C₉H₆F₃NOS (P2₁) / r2SCAN+rVV10 / atomic volume: 11 Å³/atom [experiment: volume 11.78 Å³/atom (293 K, diffraction)]
AgTiO(AsO₄) (C2/c) / r2SCAN / atomic volume: 12 Å³/atom
Ti4C2ON (R-3m) / r2SCAN / atomic volume: 10 Å³/atom
antifluorite Sr₂Si / r2SCAN / atomic volume: 37 Å³/atom [experiment: Sr2Si (Pnma): volume 33.35 Å³/atom (diffraction)]
Ce₇BBr₁₂ (R3̄) / r2SCAN+U / atomic volume: 34 Å³/atom
YMgAgIn (F4̄3m) / r2SCAN / atomic volume: 22 Å³/atom
Mo₂N₃ (Cm) / r2SCAN / atomic volume: 11 Å³/atom
V₃RhN (Pm3̄m) / r2SCAN / atomic volume: 12 Å³/atom